Calculated properties

formula  symmetry  lab value  functional  volume [Å^3/atom]
AlTi3  Pmmn  AlTi3 (P63/mmc): volume 16.72 Å³/atom (300 K, diffraction)  PBEsol  16.2
Ni5V  Cmmm  -  r2SCAN+rVV10  10.6
CrAg2Cs2Te4  C2/m  -  HSE06  32.9
Ag8Ta  I4/mmm  -  PET-OMAD-S (machine-learned potential)  16.7